With PBE+U, we obtain for monoclinic Ca₂CoAl₃O₈ (P2₁, no. 4) a magnetic moment per atom of 0.00 μB/atom.

Calculations on trigonal Nb₂W₂S₃Se₅ (P3m1, no. 156) with PBE+D3(BJ) yield a unit-cell edge length a of 3.296 Å, a unit-cell parameter c of 24.91 Å, a calculated density of 7.399 g/cm3 and an average nearest-neighbor distance ⟨d_NN⟩ of 2.500 Å.

With r2SCAN, we obtain for rhombohedral Ga₂O₃ (R3m, no. 160) a calculated density of 6.109 g/cm3, an average nearest-neighbor distance ⟨d_NN⟩ of 1.941 Å, a unit-cell edge length a of 3.140 Å, a unit-cell parameter c of 17.89 Å and a mean first-shell distance ⟨R⟩ for the Ga site of 1.982 Å. Experimentally, Ga2O3 (α, R-3c) has a density of 6480 kg/m³.

Calculations on orthorhombic FeSbI (Pmn2₁, no. 31) with r2SCAN (remark: doubtful) yield a CBM effective mass of 1.58 mₑ.

With PET-MAD-S 1.6 (machine-learned potential), we obtain for orthorhombic Na₂NiO₂ (Immm, no. 71) (+3% uniaxial strain along [100], other dimensions held) an E_strained − E_unstrained of 8.223 meV per atom and an applied uniaxial stress (σ > 0 for tension) of 7.166 GPa.

Calculations on orthorhombic ZrTiCu₂ (Amm2, no. 38) (+0.8% biaxial strain in the (100) plane) with PBEsol yield a largest Zr–ligand distance in the first coordination shell of 3.172 Å and a relative change in the (100) interplanar spacing of -0.819 %.

With LAK, we obtain for monoclinic GaAl₂N₃ (Cm, no. 8) (Cm order with 44% unlike pairs) a computed lowest direct bandgap of 4.117 eV. As measured, GaAl2N3 (alloy, P63mc) has a band gap of 4.87 eV (film, optical transmittance and reflectance).

With PBEsol, we obtain for trigonal Hf₃TiAl₂C₂ (P3m1, no. 156) a mean atomic volume of 15.7 A^3/atom.

With PET-OMAD-S (machine-learned potential), we obtain for Zn3SeTe2 (I4/mmm) a c44 of 24.76 GPa.

Calculations on D019 YAl₃ (P6₃/mmc, no. 194) (-3.6% biaxial strain in the (0001) plane) with RPBE yield a mean biaxial stress (tension positive) of -4.300 GPa.

With PBE, we obtain for rhombohedral B₂AlGaO₆ (R3̄, no. 148) (at 15 GPa) an orientationally averaged effective hole mass (harmonic average) of 1.374 mₑ.

Calculations on trigonal ZrSiC₂ (P3m1, no. 156) (+1.6% biaxial strain in the (0001) plane) with r2SCAN yield a computed lowest direct bandgap of 1.270 eV.

Calculations on trigonal Al₆PAs₅ (P3m1, no. 156) with PBEsol yield a c13 of 39.29 GPa, a c33 of 145.1 GPa, a c44 of 35.68 GPa, a Poisson's ratio (Voigt–Reuss–Hill average) of 0.270, an empirically estimated Vickers hardness of 6.117 GPa and a longitudinal acoustic velocity (polycrystalline average) of 6.070 km/s.

Calculations on trigonal Sn₂Si₆CGe₇ (P3m1, no. 156) with PBEsol yield a DOS within ~0.4 eV of E_F of 0.142 states/eV per atom.

Calculations on orthorhombic PdNiGe₂ (Pmc2₁, no. 26) (-0.75% uniaxial strain along [010]) with SevenNet-l3i5 (machine-learned potential) yield a mean atomic volume of 15.1 A^3/atom.

Calculations on zinc-blende CdTe (+2% biaxial strain in the (111) plane) with bond-order (force field) yield an E_strained − E_unstrained of 5.782 meV per atom and a mean biaxial stress (tension positive) of 1.339 GPa.

With PET-OMat-S (machine-learned potential), we obtain for monoclinic Sc₄YB₂N₇ (Cm, no. 8) a mean atomic volume of 12.1 A^3/atom.

With r2SCAN+rVV10, we obtain for monoclinic Ru₂MoGe₂Si₄ (Cm, no. 8) a DOS within ~0.2 eV of E_F of 0.326 states/eV per atom.

Calculations on monoclinic YSc₆GaN₈ (C2/m, no. 12) with PET-OMat-S (machine-learned potential) yield a mean atomic volume of 11.8 A^3/atom.

Calculations on monoclinic YInSi₂O₇ (C2, no. 5) (-1% uniaxial strain along [001]) with PBE yield a mean atomic volume of 12.8 A^3/atom.

With PBEsol, we obtain for Ti2VC3 (Immm) (+1% biaxial strain in the (100) plane) a largest Ti–ligand distance in the first coordination shell of 2.144 Å and a relative change in the (100) interplanar spacing of -0.514 %.

With PBE+D3(BJ), we obtain for rhombohedral Ga₂TeSe (R3m, no. 160) a mean atomic volume of 27.2 A^3/atom.

With PBEsol, we obtain for K2TaNbO6 (P4/mmm) (+1% biaxial strain in the (110) plane) a mean atomic volume of 12.9 A^3/atom.

With PBEsol, we obtain for rhombohedral NaTiNI (R3m, no. 160) a formation energy per atom of -0.85 eV atom⁻¹.

With PBEsol, we obtain for Ga3N2As (P63mc) a formation energy per atom of -0.21 eV atom⁻¹.

Calculations on tetragonal SnMgO₂ (P4mm, no. 99) with HSE06@PBE yield a computed E_gap of 2.43 eV.

Calculations on hexagonal MnSe (P6₃/mmc, no. 194) with HSE06 (remark: doubtful: the step to a band edge, which was taken from another method's bands, may not hold here) yield a computed E_gap of 1.44 eV. In the lab, MnSe (NaCl type, Fm-3m) shows a band gap of 2.5 eV.

Calculations on orthorhombic Ti₃MoAl₈ (Amm2, no. 38) (-1.5% uniaxial strain along [100]) with r2SCAN yield a DOS within ~0.4 eV of E_F of 0.497 states/eV per atom, an E_strained − E_unstrained of 2.012 meV per atom and an applied uniaxial stress (σ > 0 for tension) of -2.655 GPa.

With r2SCAN, we obtain for monoclinic HfTa₃C₄ (C2/m, no. 12) (+2% biaxial strain in the (100) plane) a unit-cell edge length a of 10.45 Å, a unit-cell parameter b of 3.248 Å, a unit-cell parameter c of 5.623 Å, a calculated density of 13.62 g/cm3, an average nearest-neighbor distance ⟨d_NN⟩ of 2.254 Å and a shortest center-to-vertex distance in the Ta coordination polyhedron of 2.239 Å.

Calculations on Sc2AlInN4 (Fmmm) with PET-OMat-S (machine-learned potential) yield a bulk modulus of 197 GPa.

With PBE, we obtain for Pb2ZrTiO6 (Pmm2) (remark: doubtful) a CBM effective mass of 1.18 mₑ.

Calculations on BaSrTi2O6 (Amm2) (+0.5% uniaxial strain along [100]) with rigid-ion Morse (force field) (remark: doubtful) yield an E_strained − E_unstrained of 0.160 meV per atom and an applied uniaxial stress (σ > 0 for tension) of 0.766 GPa.